Calculated properties

When N-site C (site 1 of 6) in YAl₃In₂N₆ (P3m1) (1 of 24 replaced) is calculated with DFT-PBEsol, the lattice parameter a is 3.122 Å, the unit-cell parameter c is 15.30 Å, the average distance from the dopant site to its 6 nearest neighbors is 2.231 Å and the relative change in volume per atom is 0.516 %.
When CuTlSn₂P₄ (C2) is calculated with DFT-PBEsol, the lattice parameter a is 8.104 Å, the unit-cell parameter b is 11.43 Å, the unit-cell parameter c is 5.730 Å, the D_calc is 5.568 g cm⁻³, the mean distance to the closest neighbouring atom is 2.378 Å and the mean interatomic distance between copper and its 4 nearest neighbouring atoms is 2.271 Å.
We ran DFT-PBE on AuAlS₂ (P6₃/mmc) and found that its lattice parameter a is 3.576 Å and its unit-cell parameter c is 14.33 Å.
When GaAl₃PAs₃ (R3m) is calculated with DFT-PBE, the lattice parameter a is 4.015 Å, the unit-cell parameter c is 39.33 Å, the D_calc is 3.686 g cm⁻³, the mean distance to the closest neighbouring atom is 2.442 Å and the separation of the closest pair of atoms is 2.382 Å.
When In2PSb (P-4m2) is calculated with DFT (LDA), the lattice parameter a is 4.353 Å and the unit-cell parameter c is 12.26 Å.
When Sn-site Bi in SnSiO₄ (Cmmm) (1 of 4 replaced) is calculated with DFT-r2SCAN, the lattice parameter a is 6.323 Å, the unit-cell parameter b is 6.505 Å, the unit-cell parameter c is 2.990 Å, the average distance from the dopant site to its 6 nearest neighbors is 2.163 Å and the relative change in volume per atom is 3.717 %.
We ran PBE+D3(BJ) on NbSSe (Pm) and found that its lattice parameter a is 5.839 Å, its unit-cell parameter b is 3.366 Å, its unit-cell parameter c is 6.377 Å, its D_calc is 5.690 g cm⁻³, its mean distance to the closest neighbouring atom is 2.501 Å and its lattice parameter β (conventional cell) is 108.3 deg.
We ran DFT-PBE on Sc-site Pb (site 2 of 3) in InSc₃Al₂N₆ (P3m1) (1 of 9 replaced) and found that its lattice parameter a is 3.416 Å, its unit-cell parameter c is 16.38 Å, its average distance from the dopant site to its 4 nearest neighbors is 2.317 Å and its relative change in volume per atom is 2.316 %.
We ran DFT-PBE on Si-site B in SnSiGe₂ (R3m) (doped with 25% boron) and found that its lattice parameter a is 4.061 Å, its unit-cell parameter c is 20.48 Å, its average distance from the dopant site to its 4 nearest neighbors is 2.220 Å and its relative change in volume per atom is -5.550 %.
When As-site Sb in MoGaAs (Fmm2) (+0.8% equibiaxial strain parallel to (110), Sb doping level 11.1%) is calculated with DFT-PBEsol, the lattice parameter a is 4.663 Å, the unit-cell parameter b is 4.675 Å, the unit-cell parameter c is 8.398 Å, the average distance from the dopant site to its 14 nearest neighbors is 2.925 Å and the relative change in volume per atom is 0.763 %.
When Ge-site As in GeSi₇ (R3) (1 of 4 replaced) is calculated with DFT-PBEsol, the lattice parameter a is 9.403 Å, the unit-cell parameter c is 5.750 Å, the average distance from the dopant site to its 4 nearest neighbors is 2.440 Å and the relative change in volume per atom is -0.103 %.
When C substituting for N (site 4 of 4) in TaMoN2 (P3m1) (6.25% C) is calculated with DFT-PBE, the lattice parameter a is 2.907 Å, the unit-cell parameter c is 11.55 Å, the average distance from the dopant site to its 6 nearest neighbors is 2.184 Å and the relative change in volume per atom is 0.355 %.
When HfZr2TiO8 (Cmmm) is calculated with DFT-r2SCAN, the lattice parameter a is 6.757 Å, the unit-cell parameter b is 6.790 Å and the unit-cell parameter c is 6.352 Å.
We ran DFT-PBE on TaNbP₂ (Imm2) (-2% (001) epitaxial strain, {001} in tetragonal indexing) and found that its lattice parameter a is 3.265 Å, its unit-cell parameter b is 3.280 Å and its unit-cell parameter c is 11.67 Å.
We ran DFT-r2SCAN on MgZnO₂ (Cm) and found that its lattice parameter a is 11.71 Å, its unit-cell parameter b is 3.264 Å, its unit-cell parameter c is 5.616 Å, its D_calc is 4.275 g cm⁻³, its mean distance to the closest neighbouring atom is 1.965 Å and its lattice parameter β (conventional cell) is 118.3 deg.
When SnCuPF (P4/mmm) is calculated with DFT-PBE, the lattice parameter a is 3.974 Å and the unit-cell parameter c is 4.527 Å.
When Se substituting for As (next to 1 Be and 3 Ge) in BeGeAs2 (R3m) (1 in 14) is calculated with DFT (LDA), the lattice parameter a is 3.805 Å, the unit-cell parameter c is 18.48 Å, the average distance from the dopant site to its 4 nearest neighbors is 2.481 Å and the relative change in volume per atom is 0.764 %.
When Si₂CGe (Pmn2₁) is calculated with DFT-PBEsol, the lattice parameter a is 3.378 Å, the unit-cell parameter b is 7.177 Å, the unit-cell parameter c is 4.876 Å, the D_calc is 3.956 g cm⁻³, the mean distance to the closest neighbouring atom is 2.020 Å and the separation of the closest pair of atoms is 1.912 Å.
When InGa5N6 (P3m1) is calculated with DFT-r2SCAN, the lattice parameter a is 3.244 Å and the unit-cell parameter c is 15.94 Å.
We ran DFT-PBEsol on Ni₆In₂BiSb (Pmm2) and found that its lattice parameter a is 4.159 Å, its unit-cell parameter b is 5.128 Å and its unit-cell parameter c is 7.303 Å.
When Si-site Al (site 2 of 7) in Ge₅Si₇ (Cm) (doped with 7.14% aluminum) is calculated with DFT-PBEsol, the lattice parameter a is 13.03 Å, the unit-cell parameter b is 3.907 Å, the unit-cell parameter c is 11.18 Å, the average distance from the dopant site to its 4 nearest neighbors is 2.452 Å and the relative change in volume per atom is 0.937 %.
When Si-site Ge in HfSiO₄ (F4̄3m) (1 of 4 replaced) is calculated with DFT-PBE, the lattice parameter a is 8.361 Å and the relative change in volume per atom is 2.479 %.
We ran DFT-PBEsol on Cs₂TiCl₆ (Fm3̄m) and found that its lattice parameter a is 10.16 Å, its D_calc is 3.335 g cm⁻³, its mean distance to the closest neighbouring atom is 2.621 Å and its separation of the closest pair of atoms is 2.342 Å. Experimentally, it has a = 10.235 Å (powder X-ray diffraction) and a density of 3.28 g/cm³ (298 K).
When Cs2PdF6 (Fm-3m) is calculated with DFT-PBEsol, the lattice parameter a is 8.952 Å. When Cs2PdF6 (Fm-3m) is measured, a = 9 Å (cubic, X-ray powder diffraction).
When N-site Se in HfZrCN (P3m1) (1 of 9 replaced) is calculated with DFT (LDA), the lattice parameter a is 3.201 Å, the unit-cell parameter c is 5.526 Å, the average distance from the dopant site to its 6 nearest neighbors is 2.482 Å and the relative change in volume per atom is 3.483 %.
We ran DFT-PBEsol on CsAuO (I4/mmm) and found that its lattice parameter a is 10.09 Å, its unit-cell parameter c is 6.148 Å, its D_calc is 7.343 g cm⁻³, its mean distance to the closest neighbouring atom is 2.340 Å and its mean interatomic distance between gold and its 2 nearest neighbouring atoms is 2.019 Å. In the lab, CsAuO (I4/mmm) shows a = 10.16, c = 6.17 Å (diffraction). In the lab, CsAuO (tetragonal, KAgO type, I-4) shows a density of 7.26 g/cm³ (directly measured density).
When TiVSiGe (Pm) ((010) biaxial strain ε∥ = -0.8%, ordered-cell indexing) is calculated with DFT-PBEsol, the lattice parameter a is 2.778 Å, the unit-cell parameter b is 3.699 Å and the unit-cell parameter c is 5.601 Å.
We ran DFT-PBE on Ti₅Te₄ (I4/m) and found that its lattice parameter a is 10.21 Å and its unit-cell parameter c is 3.722 Å. As measured, it has a = 10.16, c = 3.772 Å (Ti5Te4 type, tI18).
When Se-site Br (site 1 of 3) in NbMoSSe₃ (P3m1) (1 of 12 replaced) is calculated with PBE+D3(BJ), the lattice parameter a is 3.319 Å, the unit-cell parameter c is 12.34 Å, the average distance from the dopant site to its 3 nearest neighbors is 2.584 Å and the relative change in volume per atom is -0.828 %.
When Hg-site Sb (next to 4 Te) in Cd₂Hg₂SeTe₃ (R3m) (1 of 8 replaced) is calculated with DFT-r2SCAN, the lattice parameter a is 4.596 Å, the unit-cell parameter c is 45.28 Å, the average distance from the dopant site to its 4 nearest neighbors is 2.999 Å and the relative change in volume per atom is 1.967 %.
We ran DFT-PBEsol on Sc substituting for Zr in ZrSiC2 (P63mc) (under +1% of biaxial strain in the (0001) plane (on the ordered crystal's own axes), 25% Sc) and found that its lattice parameter a is 3.319 Å, its unit-cell parameter c is 11.20 Å, its average distance from the dopant site to its 4 nearest neighbors is 2.173 Å and its relative change in volume per atom is 0.201 %.
We ran DFT-PBE on In substituting for Mn in MnCr2S4 (I41/amd) (1 in 4) and found that its lattice parameter a is 7.155 Å, its unit-cell parameter c is 10.08 Å, its average distance from the dopant site to its 4 nearest neighbors is 2.489 Å and its relative change in volume per atom is 1.947 %.